[r2SCAN] AgCuN2 (C2/m): atomic volume = 11.4 A^3/atom
[PBEsol] CaCuRuGe2 (I-4m2): bulk resistivity at room temperature = 31.6 μΩ·cm
[PBEsol] Sr3Ti2ZrO9 (P-3m1), +1.2% biaxial strain in the (0001) plane: softest optical mode frequency at q = 0 (negative if unstable) = -66.78 cm⁻¹, mean high-frequency relative permittivity = 5.653, directionally averaged long-wavelength refractive index = 2.378, birefringence (n_e − n_o) = -0.020
[r2SCAN] Sn4Ge7Si (P3m1), -2% biaxial strain in the (0001) plane: out-of-plane strain normal to (0001) = 0.882 %
[PBEsol] Mo3AsP2 (P-62c): B_0 = 225 GPa
[PET-OMat-S (machine-learned potential)] ZrCuAl2 (P4/mmm): B_0 = 110 GPa
[r2SCAN] SrO2 (Immm): atomic volume = 15.2 A^3/atom [experimental value: SrO2 (I4/mmm): volume = 13.76 Å³/atom (diffraction)]
[HSE06] Cd3ZnTe4 (Pmm2): a = 4.556 Å, lattice constant b = 9.134 Å, c = 6.469 Å, crystallographic density D_x = 5.631 g/cm^3, average nearest-neighbor distance = 2.754 Å, average distance between Cd and its 4 nearest neighbours = 2.834 Å
[r2SCAN] Sr2AgO4 (I4/mmm): N(E) within ~0.2 eV of E_F = 0.093 states/eV per atom
[PET-OMat-S (machine-learned potential)] Au2In3Sn (P-4m2): softest optical mode frequency at q = 0 (negative if unstable) = 46.61 cm⁻¹
[SevenNet-0 (machine-learned potential)] SbSO3F (P21/m): atomic volume = 17.9 A^3/atom
[PBEsol] CaAuB (P-6m2), on the lattice of CaIrB (remark: doubtful): ⟨v_F⟩ = 5.702 10⁵ m/s
[r2SCAN] Rb3CdH5 (I4/mcm): average electron effective mass = 0.57 m0
[HISS] tetragonal TaNi3, -3.6% biaxial strain in the (001) plane: theoretical band gap E_g = 0.00 eV
[HSE06] LaPdSn (P-62m): softest optical mode frequency at q = 0 (negative if unstable) = 81.96 cm⁻¹
[r²SCAN+D3(BJ)] Zn4Si (I-42m): atomic volume = 16.5 A^3/atom
[r2SCAN] HfAsBi (P4/nmm): heat of formation = -0.26 eV per atom
[HISS] FeSi2 (P4/mmm), -2.4% biaxial strain in the (001) plane, other dimensions held: softest optical mode frequency at q = 0 (negative if unstable) = 256.2 cm⁻¹
[HISS] Hf3ZrN4 (Cmmm): N(E) within ~0.2 eV of E_F = 0.213 states/eV per atom
[N12] Pb4CdSnSe6 (P-3m1): heat of formation = -0.44 eV per atom
[LDA] PdTe2 (P-3m1), -1.5% uniaxial strain along [0001] (remark: without LO-TO splitting): ω_max(Γ) = 189 cm⁻¹
[PBEsol] BaMg2Cu2 (I4/mmm), +0.75% uniaxial strain along [001] (remark: without LO-TO splitting): ω_max(Γ) = 250 cm⁻¹
[r2SCAN] TaAu2Cu (P4/mmm): N(E) within ~0.2 eV of E_F = 0.474 states/eV per atom, ⟨v_F⟩ = 7.084 10⁵ m/s
[r2SCAN] CsRb2KH4 (P4/mmm): mean high-frequency relative permittivity = 2.687, directionally averaged long-wavelength refractive index = 1.639, birefringence (n_e − n_o) = 0.004